Computed values

At the DFT-PBEsol level, Na2CuGe2O6 (P21/c) shows a highest spin moment of any atom of 0.584 Bohr magnetons.
According to DFT-PBE, In2GaAl3N6 (Cm) (+1.5% biaxial strain parallel to (001), zero out-of-plane strain) has a me* of 0.17 mₑ.
At the DFT-PBEsol level, LiTaO3 (P4/mbm) shows an elastic modulus C33 of 525.4 GPa, an elastic modulus C44 of 70.68 GPa, a Hill-averaged Poisson ratio of 0.226, an aggregate compressional wave velocity VP of 6.606 km s⁻¹, a polycrystalline transverse sound velocity of 3.928 km s⁻¹ and a θD from elastic constants of 576.8 K. As measured, LiTaO3 (R3c) has a longitudinal speed of sound of 6.19 km/s (acoustic velocity for backward Brillouin scattering). As measured, LiTaO3 (trigonal, R3c) has a Poisson's ratio of 0.207 (298 K, Hill average of single-crystal elastic constants), a transverse speed of sound of 3.514 km/s (298 K, Hill average of single-crystal elastic constants) and a Debye temperature of 527.6 K (298 K, from elastic constants, Hill average of single-crystal elastic constants).
At the PBE0 level, anatase HfO2 (I41/amd) shows a calculated bandgap of 6.8 eV. Measurements on HfO2 (amorphous) find a band gap of 5.7 eV (electron energy loss spectroscopy).
At the DFT-PBEsol level, NaAg2 (Fd-3m) (at 2.5 GPa) shows a DOS within ~0.2 eV of EF of 0.264 states/eV per atom, a Hill-averaged shear modulus GH of 32.24 GPa, an isotropic Young's modulus in the Voigt–Reuss–Hill (VRH) scheme of 84.08 GPa, an elastic modulus C11 of 102.6 GPa, an elastic modulus C12 of 55.90 GPa and an elastic modulus C44 of 40.00 GPa.
At the DFT-PBEsol level, TaSiCSn (Pmm2) (at p = 5 GPa) shows a volume of 16 Å^3/atom.
At the DFT-PBE level, La4Sb3 (I-43d) shows a volume of 33 Å^3/atom. As measured, it has a volume of 32.08 Å³/atom (diffraction).
According to rev-vdW-DF2, MnPS3 (C2/m) (-1% biaxial strain in the (001) plane) has a highest spin moment of any atom of 4.137 Bohr magnetons, a ΔE vs. the undeformed cell of 1.812 meV atom⁻¹ and a mean in-plane stress σ∥ (positive = tensile) of -1.371 GPa. As measured, unstrained MnPS3 (monoclinic layered, antiferromagnetic, C2/m) has an ordered moment of 4.43 μB (for Mn, neutron powder diffraction).
According to DFT-PBEsol, SrHf7 (Pmm2) ((001) in-plane biaxial strain of +1.5%) has a volume of 24 Å^3/atom.
According to SCC-DFTB (tight binding), Ag (Fm-3m) (-1.5% uniaxial strain along [110]) has a DOS within ~0.2 eV of EF of 0.337 states/eV per atom, a Fermi velocity averaged over the Fermi surface of 11.66 10⁵ m/s, a ΔE vs. the undeformed cell of -0.282 meV atom⁻¹ and a uniaxial stress (tension positive) of -0.386 GPa.
According to DFT-PBEsol, rock-salt LaSb (Fm-3m) ((001) in-plane biaxial strain of +0.5%) has a lowest zone-centre optic mode frequency (negative when imaginary) of 127.1 cm-1.
According to AM05, TiTaCu6 (Pmm2) has a DOS within ~0.2 eV of EF of 0.479 states/eV per atom.
According to DFT (LDA), an ultrathin sheet of ReMoS2Se2 (under an in-plane biaxial strain of +1.5%) has a DOS within ~0.2 eV of EF of 0.577 states/eV per atom.
According to hybrid DFT (HSE06), ReWS3Se (P3m1) has a calculated bandgap of 0.0 eV.
At the rSCAN level, a sheet of WS2 (+1.5% uniaxial strain along a shortest lattice vector) shows a calculated Eg^dir of 1.853 eV.
At the DFT-PBEsol level, Mo8N5 (P-4m2) shows a volume of 11 Å^3/atom.
At the DFT-PBE level, Mg3ZnO4 (Cmmm) (-2.4% uniaxial strain along [010]) (remark: doubtful) shows a direction-averaged hole mass mh (harmonic mean) of 1.311 mₑ.
According to HSE06@PBE, In2AlPAs2 (Cm) (at p = 3 GPa) has a calculated Eg^dir of 1.837 eV.
According to DFT-PBE, κ-Zr9Mo4Ni has an enthalpy of formation of -0.1 eV per atom.
According to GFN1-xTB (tight binding), SnGe6Pb (Pm) has a lowest zone-centre optic mode frequency (negative when imaginary) of 19.29 cm-1.
According to DFT-PBEsol, AgInCuSn (Pm) (at p = 1.5 GPa) has a volume of 19 Å^3/atom.
According to DFT-PBE, ordered Mg0.5Cd0.5Se (R3m) (remark: without LO-TO splitting) has a highest-frequency Γ mode without LO–TO splitting of 297 cm-1.
According to MACE-MPA-0 (machine-learned potential), SnGe (F-43m) has an energy relative to the R3m phase of -51.59 meV atom⁻¹.
According to rev-vdW-DF2, ZrW2S6 (P-3m1) has a crystal density of 6.314 g cm⁻³, an avg. NN distance rNN of 2.473 Å, a cell parameter a of 3.376 Å, a c of 17.36 Å and a mean bond length between the W site and its 6 nearest neighbours of 2.450 Å.
According to DFT (r2SCAN), β-K2CO3 (C2/c) has a volume of 15 Å^3/atom. As measured, K2CO3 (P21/c) has a volume of 15.71 Å³/atom (diffraction).
At the MACE-MPA-0+D3(BJ) (machine-learned potential) level, Y3Sc4N7 (R-3m) (ordered R-3m structure with 43% unlike-atom pairs) shows an enthalpy of formation of -2.0 eV per atom.
According to CHGNet 0.3.0 (machine-learned potential), ordered Ge0.125Si0.875 (R3) (remark: without LO-TO splitting) has a highest-frequency Γ mode without LO–TO splitting of 355 cm-1.
According to WC, SrPbTi2O6 (I-42m) (remark: doubtful) has a me* of 0.61 mₑ.
At the DFT-PBEsol level, ordered Sn0.25Si0.75 (Fmm2) (+3% axial strain in the [001] direction) (remark: without LO-TO splitting) shows a highest-frequency Γ mode without LO–TO splitting of 470 cm-1.
According to PBEsol+D3(BJ)+SOC, ordered AlP0.5As0.5 (P-4m2) (lattice parameters set to Ga2PAs values) has a calculated bandgap of 1.0 eV.
According to PBE+D3(BJ), ZrSe2 (P-3m1) (at 2 GPa) (remark: doubtful) has a DOS within ~0.2 eV of EF of 0.103 states/eV per atom.
According to DFT-PBEsol, W2MoSi6 (C2/m) has a DOS within ~0.2 eV of EF of 0.085 states/eV per atom, a Hill-averaged shear modulus GH of 196.4 GPa, an isotropic Young's modulus in the Voigt–Reuss–Hill (VRH) scheme of 457.9 GPa, a Hill-averaged Poisson ratio of 0.166, an aggregate compressional wave velocity VP of 7.484 km s⁻¹ and a polycrystalline transverse sound velocity of 4.737 km s⁻¹.